wurtzite MgTe in P63mc
functional: r2SCAN+rVV10, corrected for spin-orbit coupling
formation energy per atom: -1.02 eV per atom
experiment: formation enthalpy -208 kJ/mol, or -1.08 eV/atom (powder, tabulated experimental enthalpy)

Bi2CaMg2 in #164
functional: rVV10
formation energy per atom: -0.54 eV per atom